DFT (PBEsol) gives In3Al2SbAs4 in No. 8 an atomic volume of 27.0 Å^3/atom.

HSEsol gives NiPd5Si3 in No. 38 a calculated band-gap energy of 0.00 eV.

PET-OMat-S (machine-learned potential) predicts that Rh3Ga in No. 221 (remark: without LO-TO splitting) has a maximum zone-center phonon frequency (no LO-TO splitting) of 218 cm⁻¹.

r2SCAN+SOC gives a neutral hydrogen interstitial in Nb5SiAs2 in No. 15 (32 atoms per supercell) a density of states within about 0.4 eV of the Fermi energy of 0.507 states/eV per atom.

DFT (PBEsol) predicts that Mo2CoNi4Cu in No. 123 has an a of 3.602 Å, a c of 7.201 Å, a density of 9.762 g/cm^3, a mean distance to the closest neighbouring atom of 2.541 Å and an average distance from Mo to its 12 nearest neighbors of 2.546 Å.

DFT (r2SCAN) gives lead at the lithium position (4-fold site) in Li8IrO6 in No. 148 (doped with 6.25% lead) (remark: doubtful: the result may have an error that comes from the set-up or the analysis) a mean distance between the dopant and its 4 nearest neighbours of 2.438 Å.

hybrid DFT (HSE06) gives the (10-10) surface of Hf6NiSe2 in P-62m (12.7 Å film) a density of states within about 0.2 eV of the Fermi energy of 0.612 states/eV per atom.

hybrid DFT (HSE06) gives cerium at the yttrium position (site 1 of 2) in cubic Y2O3 (1 in every 16 substituted) (remark: doubtful: it includes the strain energy of another functional's geometry) an energy of substitution of -0.13 eV.

DFT (r2SCAN) predicts that BaPdCuGa(11-20) surface in No. 160 (4.4 Å thick film) has a density of states within about 0.2 eV of the Fermi energy of 0.282 states/eV per atom.

hybrid DFT (HSE06) predicts that HfMo2O8 in No. 164 (remark: doubtful: it includes the strain energy of another functional's geometry) has an enthalpy of formation of -2.45 eV/atom.

DFT (PBEsol) gives EuZn2Sn2(100) surface in No. 129 (6.8 Å thick film) a surface energy σ of 0.72 J/m^2.

DFT (PBEsol) gives Al substituting for Si (site 2 of 5) in Ge6Si5C in Pm (1 in 10) a density of states within about 0.4 eV of the Fermi energy of 0.154 states/eV per atom.

HISS gives MgPbSnSe3(11-20) surface in No. 156 (4.1 Å thick film) an E_vac − E_CBM of 2.91 eV.

DFT (r2SCAN) gives a neutral missing lanthanum atom in LaPdGeP in No. 129 (32 atoms per supercell) a mean radial displacement of the defect's first coordination shell (positive outward) of -0.002 Å and a greatest distance moved by any host atom of 0.064 Å.

DFT (r2SCAN) predicts that ZrPdSn(100) surface in No. 62 (13.0 Å thick film) has a density of states within about 0.2 eV of the Fermi energy of 0.473 states/eV per atom.

MACE-MPA-0+D3(BJ) (machine-learned potential) gives Hf2ZrNi4As4 in I-42m an atomic volume of 16.6 Å^3/atom.

DFT (r2SCAN) predicts that Ta4W2Mo3(10-10) surface in No. 164 (15.6 Å thick film) has a surface energy σ of 3.40 J/m^2.

DFT (r2SCAN) gives zirconium at the tungsten position in WMoGe2Si2 in No. 38 (1 in every 6 substituted) an a of 4.638 Å, a b-axis length of 4.642 Å, a c of 8.054 Å, a mean distance between the dopant and its 10 nearest neighbours of 2.721 Å and a ΔV/V (per-atom volumes) of 1.713 %.

BLYP gives Ga substituting for Sn in a sheet of Sn2HfF8 (1 in 8) (remark: doubtful: it includes the strain energy of another functional's geometry) an energy of substitution of 1.30 eV.

Measurements on HfMn2 (P63/mmc) find a volume of 14.79 Å³/atom (diffraction). DFT (PBEsol) gives HfMn2 in P63/mmc an atomic volume of 13.5 Å^3/atom.

r2SCAN+SOC predicts that iodine at the tellurium position (site 1 of 3) in a sheet of Ta2Te3 (1 in every 18 substituted) (remark: doubtful) has a workfunction of 4.38 eV.

DFT (PBEsol) gives yttrium at the scandium position in C15 ScNi2 (1 in every 8 substituted) an energy of substitution of 0.34 eV.

DFT (r2SCAN) predicts that Ge substituting for P in NiAs-type AlP in P63/mmc (1 in 24) has a density of states within about 0.4 eV of the Fermi energy of 0.176 states/eV per atom.

DFT (PBEsol) predicts that MgIn2CuAl3Ge2 in No. 38 has an atomic volume of 18.5 Å^3/atom.